First-principles data

| Formula | Symmetry | System | Method | Remark | Ionization energy [eV] | expt. |
|---|---|---|---|---|---|---|
| Ba2Mg(BO3)2(0001) surface | R-3m, #166 | - | r2SCAN | - | 3.59 | - |
| PdN6O14(1 0 0) surface | P2_1/c, #14 | - | r2SCAN+rVV10 | - | 5.82 | - |
| Mg2OS | Pmmn | (001) surface | r2SCAN | - | 5.45 | - |
| stannite Cu2CdGeTe4(0 0 1) surface | - | - | r2SCAN+rVV10 | - | 4.83 | - |
| IrPTe | Pbca | (001) surface | r2SCAN | - | 5.09 | - |
| K2MoO4(2 0 -1) surface | C2/m, #12 | - | r2SCAN | - | 5.13 | - |
| CsNdS2 | P63/mmc | (0001) surface | r2SCAN+rVV10 | 4f levels left out | 2.21 | - |
| BiGaO3(0 1 0) surface | Pcca, #54 | - | r2SCAN+rVV10 | - | 4.89 | - |
| BaLaAlO4(1 2 0) surface | P2_12_12_1, #19 | - | r2SCAN | - | 5.36 | - |
| Bi2OS2 | C2/m | (100) surface | r2SCAN+D4 | - | 5.43 | - |
| K2Ti4O9(1 0 0) surface | C2/m, #12 | - | r2SCAN | - | 4.39 | - |
| layered LiCoO2 | R-3m | (0001) surface, no spin | r2SCAN | - | 2.37 | - |
| chalcopyrite MgGeAs2(1 1 0) surface | - | - | r2SCAN | - | 5.43 | - |
| BeAl2SiN4(1 1 0) surface | Pmn2_1, #31 | - | r2SCAN | - | 6.08 | - |
| HoAsSe(1 0 0) surface | Pnma, #62 | - | r2SCAN+rVV10 | 4f levels left out | 5.87 | - |
| ludwigite-type Ni2AlO2(BO3) | - | (2 0 1) surface plane | r2SCAN+U | - | 5.54 | - |
| La2TiO5 | Pnma | (210) surface | r2SCAN | - | 6.09 | - |
| Hg8Cd7NiO16(1 2 0) surface | C2/m, #12 | - | r2SCAN | - | 4.97 | - |
| Sr4Ca11CrO16(1 1 2) surface | I4/mmm, #139 | - | r2SCAN | - | 2.48 | - |
| rhombohedral Sb2Se3(0001) surface | R-3m, #166 | - | r2SCAN+rVV10 | - | 5.43 | Sb2Se3 (orthorhombic, Pbnm setting, Pnma): ionisation energy = 5.13 eV ((100) face, XPS valence band edge and secondary electron cut-off) |
| ErSF(0 0 1) surface | P4/nmm, #129 | - | r2SCAN | 4f levels left out | 6.98 | - |
| GdMoO5(0 1 0) surface | P2_1/c, #14 | - | r2SCAN | - | 7.41 | - |
| Rb2MoO4 | Pnma | (001) surface | r2SCAN+rVV10 | - | 5.84 | - |
| CaBi2S2F4(1 1 4) surface | I4/mmm, #139 | - | r2SCAN | - | 5.42 | - |
| Rb2Nb3Cl9(0 0 1) surface | C2/m, #12 | - | r2SCAN | - | 4.69 | - |
| Ba2Zn(PO4)2(1 0 0) surface | P2_1/c, #14 | - | r2SCAN | - | 5.71 | - |
| Bi6WO12 | R-3 | (14-50) surface | r2SCAN | - | 4.93 | - |
| CdV2O6(2 0 -1) surface | C2/m, #12 | - | r2SCAN | - | 8.70 | - |
| KSrVO4(1 0 1) surface | Pnma, #62 | - | r2SCAN | - | 5.28 | - |
| Cs3ZnBr5(1 0 0) surface | I4/mcm, #140 | - | r2SCAN+rVV10 | - | 5.77 | - |
| Ga2Te5(0 0 1) surface | C2/m, #12 | - | r2SCAN+rVV10 | - | 5.07 | - |
| CuV(PO4)2(0 0 1) surface | P-1, #2 | - | r2SCAN+U+rVV10 | - | 6.52 | - |